Calculated properties

* Hf2TiSiO8 (I-4m2): WC calculated band gap 3.93 eV
* AlGaIn2O6 (P-6m2, No. 187): mBJ calculated band gap 3.90 eV
* C40 chromium disilicide: GW (G₀W₀@PBE) calculated band gap 0.45 eV [observed: band gap = 0.3 eV (approximate)]
* ordered CdS0.25Se0.75 (Cm, No. 8): HSE06 calculated band gap 1.83 eV
* Se5TaV (I4mm, No. 107), external pressure of 2 GPa: PBE+SOC calculated band gap 0.00 eV
* elemental selenium (Se) (P3_121, No. 152), strained +1.5% in shear between [11-20] and [1-100]: PBE+D3(BJ) calculated band gap 0.44 eV [observed: unstrained Se (P3121): band gap = 1.8 eV (298 K)]
* ordered Hf0.5Zr0.5O2 (P2_1/m, No. 11), (010) plane strained biaxially by -1.5%: HSE06@PBE calculated band gap 6.18 eV
* AlH3 (Pnnm), -1% uniaxial strain along [100]: mBJ calculated band gap 5.19 eV [observed: unstrained AlH3 (R-3c): optical gap = 3.72 eV (powder, UV-vis diffuse reflectance absorption edge)]
* ordered Si0.5Ge0.5 (Imm2, No. 44), (100) plane strained biaxially by -1.5%: GLLB-SC calculated band gap 0.63 eV [observed: Si0.5Ge0.5 (alloy, amorphous): optical gap = 1.43 eV (film, hydrogenated a-Si,Ge:H, about 50 at.% Ge, magnetron sputtered, Tauc plot)]
* gallium monotelluride (GaTe) (P6_3/mmc, No. 194), keeping the GaSe lattice: revPBE calculated band gap 0.00 eV [observed: unstrained GaTe (monoclinic, C2/m): band gap = 1.7 eV]
* GaNV2 MAX phase, +2% strain applied along the [0001] axis: AM05 calculated band gap 0.00 eV
* α-diiron trioxide (R-3c, No. 167), spin-paired calculation: PBEsol calculated band gap 0.00 eV [observed: Fe2O3 (R-3c): band gap = 2.1 eV (300 K)]